Simulation summary

vacancy-ordered double perovskite cesium hexachlorostannate (No. 225), (001) biaxial strain, ε = +2.4% by GLLB-SC (remark: doubtful) -> hole effective mass (harmonic mean over directions) 2.339 m0
PbVO3 (P4mm), +0.75% biaxial strain in the (001) plane by GGA-PBEsol (remark: doubtful: the gap is so narrow that the bands may be inverted) -> hole effective mass (harmonic mean over directions) 4.078 m0
1T-SnSe2 (P-3m1), +3% uniaxial strain along [1-100] by PBE+D3 -> V/N 27 Å^3/atom; vs lab value: unstrained SnSe2 (P-3m1): volume 25.73 Å³/atom (diffraction)
eta2-AlCu, starting from the C2/m structure by GGA-PBE -> V/N 14 Å^3/atom; vs lab value: volume 14.03 Å³/atom (diffraction)
Cs2LiSbI6 (No. 225), +1.5% equibiaxial strain in (001), other strain components zero by SevenNet-0 (machine-learned potential) (remark: without LO-TO splitting) -> highest Γ-point phonon frequency 157 cm⁻¹
GeSe (germanium selenide), 2D slab, uniaxially strained by +4.8% along a shortest lattice vector, transverse dimensions unchanged by PET-OMAD-S (machine-learned potential) -> ΔE vs. the undeformed cell 12.85 meV/atom, uniaxial stress as force per unit width (positive for tension) 2.051 N/m
Al2TeSe (No. 123), using the In2TeSe cell parameters by LDA (remark: doubtful) -> mean density of states in a window of roughly ±0.2 eV centred on EF 0.567 states/eV per atom, mean Fermi velocity ⟨vF⟩ 6.302 10⁵ m/s
LuIn2GaO6 (No. 146), using the ScIn2GaO6 cell parameters by LDA -> theoretical smallest direct gap 2.697 eV
Tl2Fe2Ge2O7 (No. 40) by r²SCAN -> magnetic moment 0.0 μB/atom
LiZnPS4 (lithium zinc thiophosphate) (No. 82) by BLYP -> theoretical smallest direct gap 3.053 eV
Al2S3 (aluminum sulfide) (No. 146) by GW (G0W0 from PBE) -> theoretical smallest direct gap 3.543 eV; vs lab value: Al2S3 (α, P61): band gap 4.1 eV (300 K)
Cd2SnGeO6 (No. 146) by MACE-MPA-0+D3(BJ) (machine-learned potential) -> bulk modulus K 163 GPa
Sb2Se3 (antimony selenide), 2D slab, isotropic in-plane strain of +4% by GGA-PBEsol -> theoretical band gap 0.5 eV
rhombohedral bismuth, uniaxial [1-100] strain of -1.5% by MACE-MPA-0 (machine-learned potential) -> ΔE vs. the undeformed cell 0.457 meV/atom, uniaxial normal stress (compression negative) -0.262 GPa
Co2GeSi (No. 31) by GGA-PBE -> crystal density 7.310 g cm⁻³, avg. NN distance rNN 2.312 Å, lattice constant a 2.999 Å, unit-cell edge length b 5.462 Å, unit-cell parameter c 6.063 Å, average distance from the Co site to its 10 nearest neighbors 2.548 Å
O3-potassium chromium disulfide by WC -> magnetic moment 0.8 μB/atom
MoCrS4 (No. 187), (0001) biaxial strain, ε = +1.2% by PBE+D3(BJ) -> V/N 17 Å^3/atom
Cu3Ni (No. 139), +2% strain along the [100] axis, no transverse cell relaxation by r²SCAN -> avg. NN distance rNN 2.500 Å, shortest Cu–neighbor distance in the first coordination shell 2.500 Å, distance from Cu to its farthest first-shell neighbor 2.553 Å
SnS (tin monosulfide), 2D slab by LDA -> avg. NN distance rNN 2.546 Å, height difference Δz between the highest and lowest atoms 2.848 Å, lattice constant a 4.007 Å, unit-cell edge length b 4.036 Å, average distance from the S site to its 5 nearest neighbors 2.798 Å
Fe4CoNi (No. 38) by GGA-PBE -> heat of formation 0.0 eV/atom
Lu2CdS4 thiospinel by PET-OMat-S+D3(BJ) (machine-learned potential) -> aggregate compressional wave velocity VP 4.197 km s⁻¹, polycrystalline transverse sound velocity 2.010 km s⁻¹, Debye temperature from elastic wave velocities 234.2 K
Cs2Sn2Cl3Br3 (No. 115) by LDA -> heat of formation -1.5 eV/atom
Fe3CoNi8 (No. 47) by LDA -> mean density of states in a window of roughly ±0.4 eV centred on EF 0.876 states/eV per atom, spin polarization near the Fermi level -50.39 %, largest on-site spin moment 2.799 Bohr magnetons
CaCuMnF6 (P-31c) by PBE+U -> magnetic moment 0.4 μB/atom